DFT results

Compound  Symmetry  System  Functional  Result  measured
LiTaIrAl  F-43m  -  LMBJ  calculated smallest direct gap 1.365 eV  -
Y2TaNbSe8  C2  -  HSE  calculated smallest direct gap 0.774 eV  -
NaSrZnBi  F-43m  on the lattice of NaSrHgBi  rev-vdW-DF2  calculated smallest direct gap 0.289 eV  -
3R-WSe2  -  -  B1WC  calculated smallest direct gap 2.455 eV  WSe2 (2H, P63/mmc): smallest direct gap = 1.73 eV
HgF2  Pnma  -  DD-RSH-CAM  calculated smallest direct gap 5.066 eV  -
AlN  No. 216  under uniaxial strain of -1.5% in the [111] direction  GW (G0W0@HSE06)  calculated smallest direct gap 6.486 eV  AlN (F-43m): smallest direct gap = 5.93 eV (film, spectroscopic ellipsometry)
Y2O2Te  I4/mmm  -0.8% uniaxial strain along [100]  HSE  calculated smallest direct gap 3.021 eV; energy relative to the unstrained cell 0.746 meV/atom; uniaxial stress, positive in tension -1.473 GPa  -
cubic GaN  -  under +1.5% shear between [110] and [001]  HSE  calculated smallest direct gap 2.950 eV  unstrained GaN (zincblende, F-43m): band gap = 3.3 eV (0 K, direct)
BiSbSSe2  No. 156  same cell size and shape as InSbSSe2  GW (G0W0@r2SCAN)  calculated smallest direct gap 0.312 eV  -
SrIn2O4  Fd-3m  -  HSE  calculated smallest direct gap 3.312 eV  SrIn2O4 (tunnel structure, Pnma): band gap = 3.6 eV
Cs2AuH5  No. 107  -  HSE  calculated smallest direct gap 2.326 eV  -
HfSn2S4Se2  No. 8  biaxially strained by -2.4% in the (001) plane  MS0  calculated smallest direct gap 1.202 eV  -
SrHfO3  No. 63  biaxially strained by -1.5% in the (001) plane  r²SCAN  calculated smallest direct gap 3.806 eV  SrHfO3 (Pnma): band gap = 6.1 eV (film, spectroscopic ellipsometry)
CdBeSSe  P-4m2  -  HSE  calculated smallest direct gap 2.691 eV  -
PbBiVO5  No. 2  under 5 GPa  r²SCAN  calculated smallest direct gap 3.059 eV  -
K2TlInBr4  No. 10  -  HSE  calculated smallest direct gap 3.604 eV  -